Simulation summary

According to GGA-PBEsol, ordered Hf$_{0.75}$Ti$_{0.25}$O$_2$ (P$\bar{4}$3m, cubic) has an average volume per atom of 10.6 Å³/atom. At the r²SCAN level, Al3 Cd1 Sb4 (I$\bar{4}$2m, tetragonal) shows an average volume per atom of 30.5 Å³/atom. According to r²SCAN, Be2 O4 Si1 (Pnma, orthorhombic) has an average volume per atom of 8.7 Å³/atom. As measured, Be2 O4 Si1 (R-3) has a volume of 8.82 Å³/atom (diffraction). According to HSE06+D3, Cs1 Nb1 O5 Ti1 (Pnma, orthorhombic) has an average volume per atom of 14.9 Å³/atom. According to r²SCAN, Al1 B4 Mg2 O1 (P$\bar{3}$m1, trigonal) has an average volume per atom of 9.0 Å³/atom. At the r2SCAN+U level, Mg1 Mn1 O6 Ti2 (R3, rhombohedral) shows an average volume per atom of 10.6 Å³/atom. At the r²SCAN level, C1 Y1 (C2/m, monoclinic) shows an average volume per atom of 19.7 Å³/atom. According to r2SCAN+rVV10, UOsTe (F-43m) has an average volume per atom of 23.3 Å³/atom. At the r²SCAN level, ZnInGa2 (P42/mnm) shows an average volume per atom of 21.5 Å³/atom. According to r²SCAN, Ga8 Mg3 S6 Se9 (P1, triclinic) has an average volume per atom of 24.3 Å³/atom. At the r²SCAN level, Ag1 Si3 Y2 (P$\bar{6}$m2, hexagonal) shows an average volume per atom of 19.9 Å³/atom. At the r²SCAN level, In2 Sn1 (P$\bar{3}$m1, trigonal) shows an average volume per atom of 26.7 Å³/atom.